Computed values

| Crystal | Space group | System | Functional | Volume per atom [Å³/atom] | experiment |
|---|---|---|---|---|---|
| Ba2O6SnZr | Fm-3m | -0.75% [111] uniaxial strain | PET-OMAD-S (machine-learned potential) | 14.3 | - |
| wurtzite SZn | - | - | PET-OMAD-S (machine-learned potential) | 19.2 | volume = 19.81 Å³/atom (diffraction) |
| Cu2Ru | Fm-3m | - | PBE | 15.8 | - |
| NaCl-type SSn | - | - | rev-vdW-DF2 | 24.5 | volume = 24.39 Å³/atom (diffraction) |